Calculated properties

Calculations on tetragonal inverse spinel magnesium orthostannate (carriers: electrons) with HSE06 yield a min[E<sub>CB2</sub>(k) − E<sub>CB1</sub>(k)] for k near the CBM (HSE06) of 2.08 eV and a smallest vertical energy difference, up to 5 eV, between the electron band and the next band near the conduction band edge in HSE06 of 2.08 eV. Calculations on Cu<sub>2</sub>AuNbTe<sub>4</sub> (P-42m) with r2SCAN+rVV10 yield an average volume per atom of 27 A^3/atom. Calculations on MgZnSc<sub>3</sub>SbS<sub>8</sub> (R3m) (start: r²SCAN, carriers: holes) with G0W0@r2SCAN yield a G0W0 hole effective mass along the lightest direction of 0.35 m_0, a hole mass m<sub>h</sub> at the G_0W_0 level (max. over directions) of 1.56 m_0, an assured hole DOS mass m<sub>dh</sub> from single-shot GW of 3.78 m_0, a hole Fermi-surface complexity factor from one-shot GW of 11.9 and an assured hole complexity factor (G0W0) of 11.9. With r²SCAN, we obtain for BN (F-43m) an average volume per atom of 6 A^3/atom. In experiments on it, the volume is 5.91 Å³/atom (diffraction). Calculations on Ti6Ga2O (Fm-3m) with r²SCAN yield a max. principal κ<sub>L</sub> (300 K, BTE, r2SCAN) of 12.88 W/(m K) and a fraction of bulk lattice thermal conductivity retained at a grain size of 50 nm at 300 K (r2SCAN) of 61 %. Calculations on Li2Ca6Sc4O11 (R-3m) (wavelength: 555, thickness: 200) with PBEsol yield a smallest principal plasma frequency ħω_p of 0.05 eV, a plasma frequency anisotropy ω<sub>p</sub>,mid/ω<sub>p</sub>,max along the principal axes of 1, a width of the transparency window above the lowest plasmon of 0.00 eV, a reflectivity at 555 nm of 7 %, a localized surface plasmon resonance quality factor −ε<sub>1</sub>/ε<sub>2</sub> at 555 nm of 0.00 and a CIELAB lightness of 35. With r²SCAN, we obtain for MnTiSe2 (P-6m2) a shear modulus of 31 GPa and a modulus of elasticity in tension of 82 GPa. With r2SCAN+rVV10, we obtain for CuGaGe<sub>2</sub>P<sub>4</sub> (I-42m) a computed VBM–CBM gap of 0.2 eV. With r²SCAN, we obtain for Y<sub>4</sub>ZrIr<sub>2</sub> (C2/c) a ρ(300 K) of 183 μΩ·cm. With r2SCANh, we obtain for SrZn(CN<sub>2</sub>)<sub>2</sub> (Ccce) a magnetic moment of 0.0 μ_B/atom. Calculations on yttrium disilicide (YSi<sub>2</sub>) (P6/mmm) with rev-vdW-DF2 yield an average volume per atom of 19 A^3/atom. Experimentally, it has a volume of 17.53 Å³/atom (diffraction). With HSE06, we obtain for SnGe2O6 (P42/mnm) a computed VBM–CBM gap of 3.2 eV.